zinc-blende GaAs (F-43m) by r2SCAN+rVV10 => V/N 22.5 Å³/atom; vs lab value: volume 22.59 Å³/atom (diffraction)
Pt2Si/InGaAs2(001) interface by r2SCAN with HSE06 band edges (remark: this method failed a lab check: a barrier's change between two contacts on one III–V crystal; this method failed a lab check: a barrier's change between two nitrides or other such compounds on Si or Ge) => n-SBH 0.154 eV, p-SBH 0.365 eV
orthorhombic In2O6SnZn (Ibca), partner: Ag(111) by a learned potential, on a structure that it relaxed and DFT didn't => ML force field W_adh for the interface with Ag(111) (MLFF-optimised structure, not re-optimised by DFT) 0.91 J m⁻², W_ad/W_coh with Ag(111) (MLIP energies and geometry, not DFT-relaxed) 0.37, interface energy with Ag(111) from a machine-learned potential (structure relaxed with that potential, not DFT) 1.49 J m⁻²
Zn3SeS2 (Cc) by DFT-r2SCAN => V/N 20.6 Å³/atom
Os(0001) on top of CaWO4(112) by r2SCAN+rVV10 => interlayer distance at the interface 1.92 angstrom
monoclinic ZnWO4(110)/tetragonal SrO2(001) stack by r2SCAN+rVV10 => ideal work of separation (W_sep) 0.531 J m⁻², shortest interfacial contact distance 1.94 angstrom, interface dipole potential step ΔV 1.47 eV
Fm-3m Rh(100) on Fm-3m KH(100) by r2SCAN+rVV10 => shortest interfacial contact distance 1.66 angstrom, interface dipole potential step ΔV 4.91 eV
cubic ZnSe(100)/tetragonal Ag2ZnSnS4(001) stack by r2SCAN+rVV10 => ideal work of separation (W_sep) 1.08 J m⁻², shortest interfacial contact distance 2.44 angstrom, interface dipole potential step ΔV 1.05 eV
P63/mmc Ru(0001) on P-6m2 WC(10-10), fit 3 by r2SCAN+rVV10 => ideal work of separation (W_sep) 5.54 J m⁻², shortest interfacial contact distance 1.99 angstrom, contact potential difference V_CPD -0.526 eV
Hg0.3125Zn0.125Mg0.5625S/Hg0.0625Zn0.9375Se on GaAs(001) by HSE06 + spin-orbit coupling => conduction band lineup (second layer measured from the first layer) 0.325 eV, valence band lineup (first layer measured from the second layer) -0.789 eV, calculated band gap of the first layer 2.54 eV, calculated band gap of the second layer 2.07 eV
orthorhombic CaAg(001)/trigonal Si3N4(10-10) stack by r2SCAN+rVV10 => shortest interfacial contact distance 2.31 angstrom, interface dipole potential step ΔV -2.19 eV
In0.5Ga0.5As/InAs0.1875P0.8125 on InP(001) by HSE06 + spin-orbit coupling => conduction band lineup (second layer measured from the first layer) 0.204 eV, valence band lineup (first layer measured from the second layer) 0.310 eV, calculated band gap of the first layer 0.652 eV, calculated band gap of the second layer 1.17 eV
cubic NaI(100)/tetragonal MgTa2O6(100) stack by r2SCAN+rVV10 => ideal work of separation (W_sep) 0.542 J m⁻², shortest interfacial contact distance 2.28 angstrom, interface dipole potential step ΔV -0.774 eV
bilayer with HfS2 on top of PtTeS by HSE06 with r2SCAN's spin-orbit shift => calculated band gap of the bottom layer 1.23 eV, calculated band gap of the top layer 2.01 eV
trigonal NiTe2(0001)/cubic Th(111) stack by r2SCAN+rVV10 => ideal work of separation (W_sep) 1.94 J m⁻², shortest interfacial contact distance 3.01 angstrom, contact potential difference V_CPD 1.13 eV
trigonal PtSe2(0001)/tetragonal SnO2(100) stack by r2SCAN+rVV10 (remark: this method failed a lab check: work of separation) => ideal work of separation (W_sep) 0.410 J m⁻²
monolayer arsenene on ZrSiS by r2SCAN+rVV10 with HSE06 band edges (remark: this method failed a lab check: a barrier's change between two contacts, against spectra) => n-SBH 1.24 eV, p-SBH 0.862 eV
hexagonal Hf2S(0001) on rhombohedral NaInSe2(10-14) by r2SCAN+rVV10 with HSE06 band edges (remark: this method failed a lab check: a barrier's change between two metals on one substrate) => n-SBH -0.264 eV, p-SBH 2.05 eV
TiN/CdZnTe2(001) interface by DFT-r2SCAN => γ_int 1.30 J m⁻²
I4/mmm BaO2(001) on P4/nmm PbBrF(001) by r2SCAN+rVV10 => ideal work of separation (W_sep) 0.282 J m⁻², shortest interfacial contact distance 3.04 angstrom, interface dipole potential step ΔV -0.127 eV
orthorhombic RuP2(101)/tetragonal ZrO2(001) stack by r2SCAN+rVV10 => ideal work of separation (W_sep) 1.28 J m⁻², shortest interfacial contact distance 1.69 angstrom, interface dipole potential step ΔV 0.455 eV
Fm-3m K2PtCl6(111) on Fm-3m SnF3(111) by r2SCAN+rVV10 => ideal work of separation (W_sep) 0.229 J m⁻², shortest interfacial contact distance 2.54 angstrom, interface dipole potential step ΔV -0.478 eV
I-42d CuBS2(103) on Cmc21 Al4CO4(110) by r2SCAN+rVV10 => ideal work of separation (W_sep) 0.915 J m⁻², shortest interfacial contact distance 1.31 angstrom, interface dipole potential step ΔV 1.03 eV
AlAs/GaP on AlP(001) by HSE06 + spin-orbit coupling => conduction band lineup (second layer measured from the first layer) 0.416 eV, valence band lineup (first layer measured from the second layer) 0.0675 eV, calculated band gap of the first layer 1.67 eV, calculated band gap of the second layer 2.15 eV
hexagonal Hf5Si3(0001)/cubic Au(111) stack by r2SCAN+rVV10 => ideal work of separation (W_sep) 3.86 J m⁻², shortest interfacial contact distance 2.49 angstrom, contact potential difference V_CPD -2.19 eV
Sr0.4Ca0.6O gate dielectric on GaN by r2SCAN with hybrid band edges (remark: a learned potential made the glass) => valence-edge offset (barrier for holes) 0.538 eV
tetragonal SrMoO4(101)/InSe(0001) (P63/mmc) stack by r2SCAN+rVV10 => ideal work of separation (W_sep) 0.295 J m⁻², shortest interfacial contact distance 3.08 angstrom, interface dipole potential step ΔV -0.278 eV
cubic YB12(100)/monoclinic Ir4Si5(001) stack by r2SCAN+rVV10 => ideal work of separation (W_sep) 2.79 J m⁻², shortest interfacial contact distance 1.93 angstrom, contact potential difference V_CPD 0.852 eV
P4/mbm Ta3B2(100) on Imma SiB3(010), fit 2 by r2SCAN+rVV10 (remark: this method failed a lab check: work of separation) => ideal work of separation (W_sep) 4.53 J m⁻²
CaPt electrode on ZrO2 by r2SCAN with HSE06 band edges (remark: a learned potential made the glass; doubtful) => p-SBH 4.28 eV
P63/mmc Cr2AlC(10-10) on P-4m2 CdZnTe2(100) [zincblende (110)] by r2SCAN+rVV10 => shortest interfacial contact distance 2.37 angstrom, interface dipole potential step ΔV 0.0538 eV
P4mm BaTiO3(110) on Pnma MoO3(100) by r2SCAN+rVV10 with HSE06 band edges => valence band lineup (film measured from the substrate) 2.21 eV, conduction band lineup (film measured from the substrate) 2.29 eV